Calculated properties

r2SCAN+D3(BJ)-ATM gives Ta5Cu in Cmmm a formation energy of 0.1 eV per atom.
MACE-MPA-0 (machine-learned potential) gives Ru4Ni2AlIn5 in I4/mmm (remark: without LO-TO splitting) a highest zone-center phonon of 224 cm⁻¹.
DFT-LDA predicts that Cs2PdH2 in I4/mmm has a lowest optical phonon at the zone centre (negative if imaginary) of 28.36 cm⁻¹.
MACE-MPA-0 (machine-learned potential) predicts that Sn3PbGe4Si4 in P1 has a transverse speed of sound in a polycrystal of 2.111 km/s and an elastic Debye temperature of 237.5 K.
Stillinger-Weber (force field) gives ordered Cd0.8Zn0.2Te in Imm2 a volume of 33 Å³ per atom.
r2SCAN meta-GGA gives MoNi2 in Fd-3m a lattice constant a of 6.592 Å, a density of 9.892 g/cm³ and a mean distance to the nearest neighbour of 2.465 Å.
SOGGA11 predicts that Bi4Te3 in R-3m has a calculated band gap of 0.0 eV.
r2SCAN meta-GGA predicts that Mn2AlPd9 in P-3m1 has a magnetic moment of 0.8 μB per atom.
vdW-DF-cx predicts that SiHF3 in Cmc21 (at 6 GPa) has a volume of 10 Å³ per atom.
r2SCAN meta-GGA predicts that Na3TeF in Pm-3m (remark: without LO-TO splitting) has a highest zone-center phonon of 244 cm⁻¹.
HSE06 hybrid DFT gives SrMg4 in I4/m (remark: without LO-TO splitting) a highest zone-center phonon of 288 cm⁻¹.
optB88-vdW gives Y2PdAg in P4/mmm a formation energy of -0.6 eV per atom.
r2SCAN+SOC gives ordered V2CS0.5Se0.5 in P-6m2 (cell parameters taken from Ti4C2SSe) a calculated band gap of 0.0 eV.
DFT (PBEsol) predicts that TaRuNiCu in Pmmm ((001) plane strained biaxially by -1.6%) has a volume of 13 Å³ per atom.
r2SCAN meta-GGA gives KBr2 in C2/m ((100) plane strained biaxially by +3%) a lowest optical phonon at the zone centre (negative if imaginary) of 29.73 cm⁻¹.
mBJ gives Na2Ga2O2SSe in Pm (+2% biaxial strain in the (001) plane) a calculated band gap of 4.3 eV.
r2SCAN+rVV10 predicts that SnPt2SSe5 in P3m1 has a lattice constant a of 3.724 Å, a lattice constant c of 16.81 Å, a density of 7.694 g/cm³ and a mean distance to the nearest neighbour of 2.554 Å.
PBEsol on HSE06 bands with spin–orbit coupling predicts that LiNbIrTl in F-43m has an electron mobility at 300 K (mean over directions) of 35.52 cm²/(V s) and a hole mobility at 300 K (mean over directions) of 433.3 cm²/(V s).
DFT-LDA predicts that HfSi2GeSe8 in Cmm2 has a density of states within about 0.4 eV of the Fermi level of 0.443 states/eV per atom.
DFT (PBEsol) predicts that LiNbO3 in P4mm (remark: without LO-TO splitting) has a highest zone-center phonon of 747 cm⁻¹. In the lab, LiNbO3 (R-3) shows a highest zone-centre phonon of 738 cm⁻¹ (powder, Raman scattering).
BLYP predicts that TlYTe2 in R3m (cell parameters taken from TlBiTe2) has a calculated band gap of 1.1 eV.
HSE03 predicts that LiNbOsPb in F-43m has a calculated band gap of 0.9 eV.
SevenNet-l3i5 (machine-learned potential) gives RbAuSeS in Pmc21 a volume of 29 Å³ per atom.
DFT (PBEsol) gives PbSnSeS in Pmm2 (+2% biaxial strain in the (100) plane) a volume of 27 Å³ per atom.